{"formula": "ordered Na0.5Rb0.5BiTe2", "sg": "C2", "xc": "PBEsol", "mean atomic volume [Å^3/atom]": 37.0}
{"formula": "Li2SnF6", "sg": "P-31m", "xc": "PBEsol", "mean atomic volume [Å^3/atom]": 10.8}
{"formula": "BaTe", "sg": "P63/mmc", "case": "P = 1.5 GPa", "xc": "PET-OMAD-S+D3(BJ) (machine-learned potential)", "mean atomic volume [Å^3/atom]": 39.0, "experimental value": "BaTe (Fm-3m) at ambient pressure: volume = 42.62 Å³/atom (diffraction)"}
{"formula": "GeSi2", "sg": "P-3m1", "xc": "MS1", "mean atomic volume [Å^3/atom]": 20.9}
{"formula": "BTe", "sg": "Fmm2", "xc": "PET-MAD-S 1.6+D3(BJ) (machine-learned potential)", "mean atomic volume [Å^3/atom]": 20.9}
{"formula": "NaLaAuSb", "sg": "F-43m", "xc": "SCAN", "mean atomic volume [Å^3/atom]": 26.4}
{"formula": "Li2AcBSe2S2", "sg": "Fmm2", "xc": "r2SCAN+D3(BJ)-ATM", "mean atomic volume [Å^3/atom]": 20.1}
{"formula": "Sr2AlSbO6", "sg": "I4/m", "xc": "r²SCAN", "mean atomic volume [Å^3/atom]": 11.7}
{"formula": "B2PAs", "sg": "P-4m2", "xc": "r²SCAN", "mean atomic volume [Å^3/atom]": 12.6}
{"formula": "BaAu2PbTe4", "sg": "I222", "xc": "r²SCAN", "mean atomic volume [Å^3/atom]": 35.9}
{"formula": "GeMo3C3Sn", "sg": "Amm2", "xc": "r²SCAN", "mean atomic volume [Å^3/atom]": 15.8}
{"formula": "Cu2Al5", "sg": "C2/m", "xc": "EAM (force field)", "mean atomic volume [Å^3/atom]": 15.5}
{"formula": "Au2SiS3", "sg": "Cmc21", "xc": "PBEsol", "mean atomic volume [Å^3/atom]": 23.1}
{"formula": "HfPtPdZn", "sg": "I-4m2", "xc": "r2SCAN+rVV10", "mean atomic volume [Å^3/atom]": 15.7}
{"formula": "Ge3Si5C8", "sg": "P3m1", "xc": "PBEsol", "mean atomic volume [Å^3/atom]": 10.9}
{"formula": "ordered WAl0.5Ga0.5S4", "sg": "Cm", "xc": "optB88-vdW", "mean atomic volume [Å^3/atom]": 19.0}
{"formula": "Ac2O3", "sg": "P-3m1", "case": "P = 4 GPa", "xc": "r2SCAN+rVV10", "mean atomic volume [Å^3/atom]": 17.5, "experimental value": "Ac2O3 (P-3m1) at ambient pressure: volume = 18.16 Å³/atom (diffraction)"}
{"formula": "Mg3Zn3S2Te4", "sg": "Cm", "xc": "r²SCAN", "mean atomic volume [Å^3/atom]": 27.4}
{"formula": "SrAl2S4", "sg": "I422", "xc": "rev-vdW-DF2", "mean atomic volume [Å^3/atom]": 23.4}
{"formula": "SrLaAu4", "sg": "Cmmm", "xc": "PET-OMat-S (machine-learned potential)", "mean atomic volume [Å^3/atom]": 25.7}
{"formula": "B2S3", "sg": "Cmc21", "case": "[100] axis strained uniaxially by -0.5%", "xc": "SevenNet-0 (machine-learned potential)", "mean atomic volume [Å^3/atom]": 15.4, "experimental value": "unstrained B2S3 (P21/c): volume = 20.04 Å³/atom (diffraction)"}
{"formula": "Zn2MgAl2", "sg": "I4/mmm", "xc": "vdW-DF-cx", "mean atomic volume [Å^3/atom]": 17.6}
{"formula": "MgHf2C", "sg": "P63/mmc", "xc": "PBEsol", "mean atomic volume [Å^3/atom]": 17.9}
{"formula": "IrAlCu6", "sg": "P4/mmm", "xc": "PET-MAD-S 1.6 (machine-learned potential)", "mean atomic volume [Å^3/atom]": 12.2}
{"formula": "CdAgGaSe2S", "sg": "P1", "xc": "PBEsol", "mean atomic volume [Å^3/atom]": 24.4}
{"formula": "ordered Hg0.8Cd0.2S0.6Se0.4", "sg": "I4mm", "xc": "PBEsol", "mean atomic volume [Å^3/atom]": 21.2}
{"formula": "AgRhS2", "sg": "P3m1", "xc": "SevenNet-l3i5 (machine-learned potential)", "mean atomic volume [Å^3/atom]": 18.9}
{"formula": "Y3SeS2", "sg": "P-3m1", "xc": "PBEsol", "mean atomic volume [Å^3/atom]": 21.2}
{"formula": "ordered In0.75Al0.25P0.75Sb0.25", "sg": "R3m", "xc": "PET-OMAD-S (machine-learned potential)", "mean atomic volume [Å^3/atom]": 26.1}
{"formula": "ordered Mg0.25Zn0.75S", "sg": "C2/m", "xc": "PBEsol", "mean atomic volume [Å^3/atom]": 16.2}
{"formula": "MgHgS2", "sg": "R3m", "case": "at 4 GPa", "xc": "r²SCAN", "mean atomic volume [Å^3/atom]": 22.9}
{"formula": "TaPd6Al", "sg": "P4/mmm", "xc": "PBEsol", "mean atomic volume [Å^3/atom]": 14.6}